DFT results

DFT (PBE) predicts that CuBaGaF6 (P312) has a minimum optical phonon frequency ω_min at the Γ point (imaginary modes negative) of -43.62 1/cm.

HSE06@PBE gives ordered GaTe0.75Se0.25 (P3m1) a calculated bandgap of 0.9 eV.

PW91 predicts that Ba2La2MnO6 (I4/mmm) (ε_[110] = -1%, uniaxial) has a magnetization M of 0.4 μ_B/atom.

DFT (PBEsol) predicts that YCr5Fe7 (Imm2) has a magnetization M of 0.5 μ_B/atom.

DFT (PBE) gives silicon(IV) oxide (P6422) (+4.5% (0001) biaxial strain, out-of-plane dimension fixed) a strain energy of 47.01 meV per atom and a ⟨σ_∥⟩ (tension positive) of 11.53 GPa.

WC predicts that ordered Hf0.5Zr0.5Si (P21/m) (+1% biaxial strain parallel to (001)) has a volume per atom of 17 Å^3/atom.

DFT (PBEsol) gives Ta2W2MoN5 (P3m1) (+2.4% biaxial strain parallel to (0001)) an a-axis lattice constant of 2.955 angstrom, a length of lattice vector c of 14.07 angstrom, a density of 13.98 g/cm³, an average nearest-neighbor distance of 2.197 angstrom, a shortest W–neighbor distance in the first coordination shell of 2.168 angstrom and a maximum first-shell W–neighbour separation r_max of 2.222 angstrom.

CHGNet 0.3.0 (machine-learned potential) predicts that In2TlScBr6 (Fm-3m) (P = 8 GPa) has a volume per atom of 29 Å^3/atom.

DFT (r2SCAN) gives MgZnSi2O6 (C2/c) (shear strain of +0.75% between the [100] and [010] directions) an average nearest-neighbor distance of 1.695 angstrom, a shortest Zn–neighbor distance in the first coordination shell of 1.936 angstrom and a maximum first-shell Zn–neighbour separation r_max of 2.040 angstrom.

DFT (PBEsol) predicts that NiCu2Ag (P4/mmm) (remark: doubtful) has a D(E) averaged from about 0.2 eV below to about 0.2 eV above E_F of 0.503 states/eV per atom and a mean Fermi velocity ⟨v_F⟩ of 5.209 10⁵ m/s.

DFT (PBE) predicts that K2AlBZrO6 (R3m) has a calculated bandgap of 3.5 eV.

PET-MAD-S 1.6+D3(BJ) (machine-learned potential) gives rock-salt barium monosulfide a volume per atom of 33 Å^3/atom. In the lab, it shows a volume of 32.58 Å³/atom (diffraction).

DFT (LDA) predicts that ordered Hf0.5Zr0.5 (P-6m2) (+2% biaxial strain parallel to (0001)) has a D(E) averaged from about 0.2 eV below to about 0.2 eV above E_F of 0.886 states/eV per atom, a mean Fermi velocity ⟨v_F⟩ of 3.066 10⁵ m/s, a strain energy of 9.803 meV per atom and a ⟨σ_∥⟩ (tension positive) of 3.546 GPa.

WC gives manganese(II) chromite (I41md) (+3% biaxial strain parallel to (100)) a magnetization M of 0.0 μ_B/atom. Experiment gives MnCr2O4 (Fd-3m) a net moment of 0.157 μB/atom (roughly, in a non-collinear spiral order, at 5 K, from magnetisation curves, on a powder).

DFT (PBEsol) gives a two-dimensional crystal of ZrSnSe4 (in-plane uniaxial ε = +1%, ⊥ shortest lattice translation) an in-plane strain perpendicular to the loading direction of -0.204 %.

DFT (PBEsol) gives TiMoAl4 (Amm2) (-2% biaxial strain parallel to (010)) a volume per atom of 15 Å^3/atom.

MACE-MPA-0 (machine-learned potential) gives zinc-blende CdTe (F-43m) (+0.8% uniaxial strain along [001]) a volume per atom of 37 Å^3/atom. Experimentally, unstrained CdTe (F-43m) has a volume of 34.01 Å³/atom (diffraction).

DFT (r2SCAN) gives CoPdSi2 (P21) (ε_[100] = -2.4%, uniaxial) a calculated bandgap of 0.0 eV.

DFT (PBEsol) predicts that titanium (P6/mmm) has a D(E) averaged from about 0.2 eV below to about 0.2 eV above E_F of 0.949 states/eV per atom, a mean Fermi velocity ⟨v_F⟩ of 2.322 10⁵ m/s, an orientationally averaged unscreened plasma frequency of 3.269 eV, an in-plane Drude plasma frequency of 3.247 eV, an intraband plasma energy for polarisation parallel to the c axis of 3.312 eV and a (ρλ)_avg over directions of 13.91 10⁻¹⁶ Ω m². Experimentally, Ti (P63/mmc) has a plasma energy of 2.52 eV (Drude fit by eye to infrared optical constants).

DFT (r2SCAN) predicts that diniobium pentoxide (P2/m) has a calculated lowest direct band-gap energy E_dir of 2.874 eV. Measurements on Nb2O5 (orthorhombic T-phase, Pbam) find a band gap of 3.42 eV (powder, UV-vis spectroscopy).

r2SCAN+D3(BJ) predicts that Bi2Sb4Te9 (P-3m1) (-1.5% biaxial strain parallel to (0001)) has a strain energy of 3.561 meV per atom and a ⟨σ_∥⟩ (tension positive) of -1.147 GPa.

GFN1-xTB (tight binding) gives W3VS8 (Pmm2) (ε_[100] = -1.6%, uniaxial) a D(E) averaged from about 0.4 eV below to about 0.4 eV above E_F of 0.369 states/eV per atom, a strain energy of 2.241 meV per atom and a tension-positive uniaxial stress of -2.889 GPa.

DFT (PBEsol) gives MgCo6Ge6 (P6/mmm) (-0.5% biaxial strain in the (10-10) plane) a volume per atom of 13 Å^3/atom. Experimentally, unstrained MgCo6Ge6 (P6/mmm) has a volume of 13.27 Å³/atom (diffraction).

PET-MAD-S 1.6 (machine-learned potential) predicts that CoNiSi4 (P4/mmm) (+2% biaxial strain parallel to (001)) (remark: without LO-TO splitting) has a highest phonon wavenumber at q = 0 (without LO–TO splitting) of 432 1/cm.

SCAN gives aluminum(III) oxide (R3m) a volume per atom of 9 Å^3/atom. Measurements on Al2O3 (R-3c) find a volume of 8.47 Å³/atom (diffraction).

DFT (PBE) predicts that Co3NiSi8 (C2/m) (ε_[100] = +2%, uniaxial) has a volume per atom of 13 Å^3/atom.

DFT (PBE) predicts that ZrTiSi2 (Pmn21) has an a-axis lattice constant of 3.728 angstrom, a b of 6.770 angstrom, a length of lattice vector c of 5.182 angstrom, a density of 4.958 g/cm³, an average nearest-neighbor distance of 2.546 angstrom and a shortest Si–neighbor distance in the first coordination shell of 2.445 angstrom.

DFT (PBEsol) predicts that lithium niobate-type TiFeO3 (+1.5% biaxial strain parallel to (0001)) has a magnetization M of 0.8 μ_B/atom.

DFT (PBEsol) gives WMo2N3 (Cm) (remark: doubtful: it includes the strain energy of another functional's geometry) an E − E(C2/m order, 50% unlike pairs) of 0.682 meV per atom.

DFT (PBEsol) predicts that CsSnClI2 (Pmmm) (+0.5% biaxial strain parallel to (001)) has a maximum first-shell Sn–neighbour separation r_max of 2.730 angstrom and a (001) out-of-plane strain of -0.370 %.

HSE06@PBE gives Li2TaSbO6 (R3) a calculated bandgap of 5.1 eV.

PBEsol+U gives Ag2Cu2TeO6 (C2/m) a calculated lowest direct band-gap energy E_dir of 0.957 eV.